Computed values

HSE06 gives SnKH<sub>3</sub> [No. 11] a calculated band gap of 2.61 eV.
HSE06 predicts that SrCeAg2F8 [Pmmm] has a calculated band gap of 1.67 eV.
HSE06 gives Yb3BiRu4O14 [R-3m] a calculated band gap of 1.12 eV.
HSE06 predicts that Al<sub>2</sub>SrSe<sub>4</sub> [No. 66] has a calculated band gap of 4.10 eV.
HSE06 gives Rb2Te2O7 [Pbam] a calculated band gap of 2.62 eV.
HSE06 predicts that LiAlSi [F-43m] has a calculated band gap of 0.48 eV.
r2SCAN+rVV10 predicts that YSbTe [No. 139] has a calculated band gap of 0.00 eV.
HSE06 gives PuFe<sub>2</sub>CsCl<sub>8</sub> [No. 5] a calculated band gap of 2.97 eV.
HSE06 predicts that BiScRuO6 [P-31c] has a calculated band gap of 0.00 eV.
GW (G0W0 from r2SCAN) gives sodalite-type WAl<sub>6</sub>Sr<sub>4</sub>O<sub>16</sub> [No. 217] a calculated band gap of 6.62 eV.
r2SCAN gives BiMo6Se8 [R-3] a calculated band gap of 0.00 eV.
HSE06 predicts that MnSiS<sub>4</sub> [No. 12] has a calculated band gap of 1.01 eV.
HSE06 predicts that NiTe [R3m] has a calculated band gap of 0.00 eV.
r2SCAN+rVV10 gives C<sub>10</sub>H<sub>22</sub>MgN<sub>4</sub>O<sub>16</sub>P<sub>4</sub> [No. 2] a calculated band gap of 4.67 eV.
GW (G0W0 from r2SCAN) predicts that WZr<sub>3</sub>N<sub>6</sub> [No. 36] has a calculated band gap of 2.56 eV.
r2SCAN predicts that Al<sub>10</sub>Mn<sub>2</sub>La [No. 63] has a calculated band gap of 0.00 eV.
HSE06 predicts that W<sub>2</sub>VYO<sub>8</sub> [No. 13] has a calculated band gap of 0.93 eV.
r2SCAN gives Ga<sub>3</sub>MgBa<sub>2</sub> [No. 8] a calculated band gap of 0.00 eV.
HSE06 gives FrLiCdO2 [C2/m] a calculated band gap of 2.49 eV.
r2SCAN gives AgCaAs [No. 186] a calculated band gap of 0.30 eV.
r2SCAN+U predicts that Mn<sub>2</sub>MgCuBa<sub>2</sub>F<sub>14</sub> [No. 2] has a calculated band gap of 1.55 eV.
HSE06 predicts that Bi<sub>4</sub>Ni<sub>3</sub>Zr<sub>3</sub> [No. 220] has a calculated band gap of 0.62 eV.
r2SCAN predicts that In<sub>12</sub>MgLa<sub>3</sub> [No. 123] has a calculated band gap of 0.00 eV.
HSE06 predicts that RbIO<sub>3</sub> [No. 31] has a calculated band gap of 3.85 eV. In experiments on RbIO3 (R3m), the optical gap is 4.0 eV (at an unstated temperature).